At the r2SCAN level, rhombohedral GaTe [R3m] (gap: HSE06, wavelength: 589, thickness: 500) shows a calculated Kane energy parameter of the lowest vertical band-to-band transition of 2.31 eV.
According to r2SCAN, tetragonal KLiAl2Si2 [P4/nmm] has a volumetric mass density of 2.02 g/cc, an energy above the convex hull of competing phases of 54 meV per atom, an atomization energy per atom of 3.31 eV/atom and a D(EF) of 0.11 per eV per atom.
At the PBEsol level, monoclinic Co16Al14SiB [Cm] shows a volumetric mass density of 6.45 g/cc, an energy above the convex hull of competing phases of 48 meV per atom and a D(EF) of 0.58 per eV per atom.
According to r2SCAN, the (11-1) surface plane of monoclinic Sr29La2O32 [C2/m] (remark: may be polar) has a surface energy γ of 0.99 J m⁻².
According to r2SCAN+rVV10, hexagonal BeZn15 [P-6m2] (face: (0 0 1)) has a surface energy weighted by Wulff facet area fractions of 0.85 J m⁻², a fractional area of the dominant set of symmetry-equivalent faces on the Wulff polyhedron of 41 %, a Wulff shape flatness of 1.51, an elongation of the equilibrium crystal shape of 1, a particle sphericity from the Wulff construction of 0.87 and an E_f of a 5 nm nanoparticle of 0.134 eV/atom.
At the r2SCAN level, cubic Ni3SnN [Pm-3m] shows a ΔHf of -0.01 eV/atom.
According to r2SCAN, Y2CoP [P63/mmc] has a net magnetization of 0.00 μB per atom.
At the r2SCAN level, the (011) surface plane of orthorhombic Zr34Mo2O37 [Amm2] shows a surface energy γ of 1.96 J m⁻².
At the r2SCAN level, Sn3GeO8 [P-421m] shows a ΔHf of -1.82 eV/atom.
At the RPBE level, the (011) surface of ZrCu2P2 [Pnma] shows an adsorption energy of atomic hydrogen at the GGA-RPBE level of 0.32 eV, an energy of adsorption of CO (GGA-RPBE) of -0.67 eV and an E_ads(H) − E_ads(CO) (RPBE) of 0.99 eV.
At the r2SCAN level, orthorhombic NdBe2BN3H [Ama2] (remark: 4f moments left out) shows a net magnetization of 0.00 μB per atom.
According to r2SCAN+rVV10, Sr2Si5N8 [Pmn21] has a calculated band gap of 3.68 eV. Measurements on Sr2Si5N8 (Pmn21) find a band gap of 4.68 eV (orthorhombic, powder, diffuse reflection spectroscopy).